Simulation summary

## LaCu2AsP (I4mm), on the lattice of LaRu2AsP
rev-vdW-DF2 results
computed electronic band gap: 0.00 eV

## Nb2W3Cr4 (P-3m1)
AM05 results
computed electronic band gap: 0.00 eV

## C40 tantalum disilicide
PBEsol+SOC results
computed electronic band gap: 0.00 eV
experiment: band gap 0 eV (a metal, no gap)

## CuSbS4 (C2/c)
r²SCAN+D4 results
directionally averaged hole effective mass (harmonic mean): 1.865 m₀

## Tl2Pb2S3 (C2/m), under biaxial strain of +2% in the (001) plane
vdW-DF-cx results
average volume per atom: 28.7 Å^3/atom

## VB2F8 (C2/m)
rVV10 results
lowest q = 0 optical phonon frequency ν_opt (minus sign if imaginary): 77.21 cm-1

## ordered Hf0.25Ti0.75N (Pmm2)
DFT (r2SCAN) results
intrinsic resistivity at 300 K: 26.3 uOhm cm

## BaSI (Immm)
TPSS results
average volume per atom: 40.3 Å^3/atom

## Hf4GeC3 (Pm-3m)
MS2 results
average volume per atom: 14.1 Å^3/atom

## YNbN2 (P63/mmc), +4.5% biaxial (0001) strain at constant perpendicular cell length
TPSS results
computed minimum direct band gap: 0.460 eV

## ordered In0.75Ga0.25Se0.5S0.5 (R3m)
rev-vdW-DF2 results
formation energy: -0.55 eV per atom

## TaMo2S5Se (P3m1)
BEEF-vdW results
mean density of states in a window of roughly ±0.2 eV centred on E_F: 0.290 states/eV per atom